DFT results

r²SCAN+D3(BJ) gives Cs2LiAlF6 (P-3m1) (on the lattice of Cs2LiRhF6) (remark: without LO-TO splitting) a highest phonon wavenumber at q = 0 (without LO–TO splitting) of 657 cm^-1. r2SCAN gives cubic IrPdHf2 (#225) a volumetric mass density of 15.45 g/cc, an average distance from each atom to its closest neighbor of 2.839 angstrom, a unit-cell parameter a of 6.557 angstrom and a ⟨dNN⟩ (Pd site, 8-fold coordination) of 2.839 angstrom. r²SCAN+rVV10 predicts that monoclinic Fe2PbI6 (#12) (constrained to the PbMn2I6 lattice) has a largest local spin magnetic moment μ_spin of 3.584 μB. PBEsol gives GaAl2As3 (P3m1) (remark: without LO-TO splitting) a highest phonon wavenumber at q = 0 (without LO–TO splitting) of 369 cm^-1. r²SCAN+D3(BJ) gives monoclinic TeSe2 (#5) (-3% strain applied along the [010] axis) a lowest zone-centre optic mode frequency (negative when imaginary) of 105.9 cm^-1. LDA gives tetragonal SnAgNaMgS4 (#82) an atomic volume of 23 Å³ per atom. r²SCAN+D3(BJ) predicts that cubic Ba3NF3 (#221) has an electron effective mass of 0.50 mₑ. r2SCAN predicts that SrCu2O3 (Pmmn) (-1.5% uniaxial strain along [001]) has a calculated energy gap of 0.0 eV. MS1 predicts that ScFeGa5 (P4/mmm) has a calculated energy gap of 0.0 eV. r2SCAN predicts that monoclinic CaSbO2Cl (#11) ((001) plane strained biaxially by +2%, remaining dimensions unchanged) has a calculated energy gap of 3.7 eV. r2SCAN gives Ta2TiN3 (Amm2) an electron-phonon resistivity at 300 K of 45 μΩ cm. PET-OMat-S (machine-learned potential) predicts that trigonal Bi2AuNi (#164) has a c44 of 29.58 GPa, a Hill-averaged Poisson ratio of 0.350, a longitudinal sound speed in the polycrystalline material of 3.025 km s⁻¹, a S-wave velocity of the polycrystalline material of 1.452 km s⁻¹ and a Debye temperature ΘD from the average sound velocity of 170.7 K. WC predicts that monoclinic ordered BeHg2Te0.5Se2.5 (#8) (remark: doubtful: the gap is so narrow that the bands may be crossed or inverted) has a calculated min. direct gap of 0.135 eV. HSE06 predicts that 1T-PdSe2 (P-3m1) (-1% uniaxial strain along [0001]) has a calculated energy gap of 0.0 eV. Experiment gives unstrained PdSe2 (layered pentagonal, Pbca) a band gap of 0.49 eV (300 K, photoconductor spectral response). PBEsol predicts that cubic Ag4PtNb (#216) has a lowest zone-centre optic mode frequency (negative when imaginary) of -55.03 cm^-1. r2SCAN gives rhombohedral GaAuPdCa (#160) a phonon-induced electrical resistivity parallel to the basal plane at 300 K of 12.81 μΩ cm, a ρc (phonon-limited, 300 K) of 51.37 μΩ cm, an electron-phonon coupling parameter of 0.596 and a mean free path le of conduction electrons at 300 K of 6.561 nm. r2SCAN predicts that tetragonal Cu2SrTe2 (#139) (+1.2% strain applied along the [100] axis) (remark: without LO-TO splitting) has a highest phonon wavenumber at q = 0 (without LO–TO splitting) of 142 cm^-1. AM05 predicts that LaLuNSeF (C2/m) (remark: doubtful: the cell and its end members may not have kept one structure) has a mixing energy relative to La2NSeF and Lu2NSeF in the C2/m structure of 56.93 meV/atom. HSE06 gives monoclinic AlAuS2 (#13) (+1.5% strain applied along the [001] axis) a lowest zone-centre optic mode frequency (negative when imaginary) of 45.85 cm^-1. r2SCAN predicts that BaPtSn2Si (I4mm) has an atomic volume of 24 Å³ per atom. SCAN predicts that Ag2HgCl2Br2 (C2) (+1.12% shear strain between [001] and [010]) has a calculated energy gap of 1.5 eV. PBE0 gives cubic MnBa2TeO6 (#225) ((001) in-plane biaxial strain of +1.5%) (remark: not the ground state) a lowest zone-centre optic mode frequency (negative when imaginary) of 85.71 cm^-1. r²SCAN+D3(BJ) gives orthorhombic SnAl5 (#65) a calculated energy gap of 0.0 eV. MACE-MPA-0 (machine-learned potential) gives hexagonal CuNi2Ru (#187) (-2.25% strain applied along the [1-100] axis) an elastic strain energy of 4.328 meV/atom and a uniaxial stress (+ tensile, − compressive) of -5.083 GPa.